DFT (PBEsol) predicts that TaWRuC (space group P-6m2) has an incompressibility of 304 GPa. PET-OMAD-S (machine-learned potential) predicts that hexagonal NiSb has an incompressibility of 114 GPa. PET-OMAD-S (machine-learned potential) predicts that TiPtSi (space group Pnma) has an incompressibility of 187 GPa. DFT (PBEsol) gives ordered Sn<sub>0.5</sub>Ge<sub>0.5</sub> (space group F-43m) ((001)-plane biaxial strain: -1.5%) an incompressibility of 57 GPa. PET-OMAD-S (machine-learned potential) gives perovskite CsCaF<sub>3</sub> an incompressibility of 53 GPa. As measured, CsCaF3 (Pm-3m) has a bulk modulus of 50.9 GPa (from measured elastic constants). DFT (PBE) predicts that ScInGaN<sub>3</sub> (space group P3m1) has an incompressibility of 191 GPa. AM05 gives ScRu (space group Pm-3m) (in the TiRu lattice) an incompressibility of 251 GPa. DFT (PBEsol) predicts that ZrHg3 (space group Pm-3m) has an incompressibility of 103 GPa. PET-OMAD-S (machine-learned potential) gives YRu2Si2 (space group I4/mmm) an incompressibility of 148 GPa. DFT (PBEsol) gives RhAl (space group P6<sub>3</sub>/mmc) an incompressibility of 190 GPa. DFT (PBEsol) gives perovskite CsCdF3 an incompressibility of 62 GPa. In the lab, CsCdF3 (Pm-3m) shows a bulk modulus of 63.31 GPa (perovskite (cubic), 298 K, adiabatic, ultrasonic pulse). DFT (PBEsol) gives ordered Ge<sub>0.25</sub>Si<sub>0.75</sub> (space group P-4m2) an incompressibility of 88 GPa.